With PBE0@PBE, we obtain for SnGe7Se8 (#8) a theoretical smallest direct gap of 2.070 eV. With HSE06@PBE, we obtain for MgCd5O6 (P31m) a theoretical smallest direct gap of 1.498 eV. Calculations on Ge2SiN4 (#6) (shear strain of +3.6% between the [001] and [010] directions) with HSE06@PBE yield a theoretical smallest direct gap of 4.383 eV. Calculations on NaAgClI (#160) (2 GPa) with r2SCAN meta-GGA yield a theoretical smallest direct gap of 2.552 eV. Calculations on SiSn (#156) (-1.5% equibiaxial strain in (0001), other strain components zero) with HSE06 hybrid DFT yield a theoretical smallest direct gap of 1.011 eV. With DFT (PBE), we obtain for GeSi7 (#38) (3 GPa) a theoretical smallest direct gap of 0.583 eV. With HSE03, we obtain for wurtzite InAs (P63mc) a theoretical smallest direct gap of 0.272 eV. When InAs (wurtzite, P63mc) is measured, the band gap is 0.48 eV (nanostructure, 10 K, polarized photocurrent spectroscopy). With HSE06@PBE, we obtain for Na6TaNbO16 (#5) a theoretical smallest direct gap of 5.002 eV. With HSE06 hybrid DFT, we obtain for Au2BiInO4 (#164) a theoretical smallest direct gap of 2.783 eV. With GLLB-SC, we obtain for InGa2N3 (#186) ((0001) in-plane biaxial strain of -0.5%) a theoretical smallest direct gap of 1.205 eV. With DFT (PBEsol), we obtain for SnSiO4 (#69) a theoretical smallest direct gap of 2.143 eV. Calculations on B20 OsSi with HSE06 hybrid DFT yield a theoretical smallest direct gap of 1.185 eV. Measurements on it find a band gap of 0.34 eV (cubic).